{"formula": "HfS2", "sg": "R-3m", "case": "-0.5% uniaxial strain along [0001]", "xc": "r2SCAN+D3(BJ)", "volume [Å³ per atom]": 22.6}
{"formula": "In3SnPb2Sb3", "sg": "No. 146", "xc": "DFT-PBEsol", "volume [Å³ per atom]": 29.3}
{"formula": "TiAlAg2", "sg": "No. 63", "xc": "DFT-r2SCAN", "volume [Å³ per atom]": 16.6}
{"formula": "ZrNi4Sn", "sg": "No. 216", "xc": "BEEF-vdW", "volume [Å³ per atom]": 14.1}
{"formula": "VMoSe3Te", "sg": "No. 156", "xc": "HSE06+D3(BJ)", "volume [Å³ per atom]": 19.8}
{"formula": "HfZrNb2Ge2", "sg": "I4mm", "xc": "DFT-PBEsol", "volume [Å³ per atom]": 18.0}
{"formula": "CdB2GeO6", "sg": "R-3", "xc": "DFT-PBEsol", "volume [Å³ per atom]": 9.7}
{"formula": "Al2SbAs", "sg": "P4/mmm", "case": "-1.2% uniaxial strain along [110]", "xc": "DFT-PBEsol", "volume [Å³ per atom]": 20.6}
{"formula": "SnSi3", "sg": "P3m1", "xc": "PET-MAD-S 1.6 (machine-learned potential)", "volume [Å³ per atom]": 23.6}
{"formula": "rocksalt CdS", "sg": "No. 225", "case": "+4.5% uniaxial strain along [001]", "xc": "mBEEF", "volume [Å³ per atom]": 21.1, "experiment": "unstrained CdS (F-43m): volume 24.81 Å³/atom (diffraction)"}
{"formula": "CdPbO3", "sg": "No. 148", "xc": "DFT-HSE06", "volume [Å³ per atom]": 13.9}
{"formula": "NaLi3HfS4", "sg": "No. 215", "xc": "r2SCAN+D3(BJ)", "volume [Å³ per atom]": 23.6}
{"formula": "Hf2SiGeO8", "sg": "No. 119", "xc": "DFT (LDA)", "volume [Å³ per atom]": 10.9}
{"formula": "TiVS3Se", "sg": "No. 8", "xc": "r2SCAN+rVV10", "volume [Å³ per atom]": 19.2}
{"formula": "Zr4PtGa", "sg": "No. 97", "xc": "DFT (LDA)", "volume [Å³ per atom]": 19.1}
{"formula": "TaV2N3", "sg": "No. 157", "xc": "vdW-DF2", "volume [Å³ per atom]": 12.3}
{"formula": "Sc3Ir2Ga", "sg": "No. 123", "xc": "PET-OMAD-S (machine-learned potential)", "volume [Å³ per atom]": 16.9}
{"formula": "BeZn2Te3", "sg": "No. 44", "xc": "DFT-r2SCAN", "volume [Å³ per atom]": 26.5}
{"formula": "NaLiZnSe2", "sg": "No. 156", "xc": "DFT (LDA)", "volume [Å³ per atom]": 19.8}
{"formula": "BaPdZn2Al", "sg": "No. 44", "case": "at 2 GPa", "xc": "rev-vdW-DF2", "volume [Å³ per atom]": 21.5}
{"formula": "Li2TlAlSe4", "sg": "No. 82", "case": "-2% biaxial strain in the (001) plane", "xc": "DFT-r2SCAN", "volume [Å³ per atom]": 24.8}
{"formula": "MgHg6Se5Te2", "sg": "No. 160", "case": "-0.8% biaxial strain in the (0001) plane", "xc": "DFT-HSE06", "volume [Å³ per atom]": 30.5}
{"formula": "Nb3RuCN2", "sg": "Immm", "xc": "r2SCAN+rVV10", "volume [Å³ per atom]": 11.6}
{"formula": "ordered In0.5Ga0.5S", "sg": "No. 11", "xc": "DFT-PBEsol", "volume [Å³ per atom]": 26.7}